crystal	symmetry	system	method	volume [Å³ per atom]	observed
CuInSn2O6	R3, no. 146	-1.5% axial strain in the [0001] direction	PET-OMat-S (machine-learned potential)	12.8	-
Pb4SSe2Te	I-42m, no. 121	-	r2SCAN	40.8	-
Cu2TiF6	P-31m	-	PET-MAD-S 1.6+D3(BJ) (machine-learned potential)	11.7	-
palmierite-type Ba3Nb2O8	-	at a pressure of 3 GPa	MS1	17.0	Ba3Nb2O8 (R-3m) at ambient pressure: volume 17.29 Å³/atom (diffraction)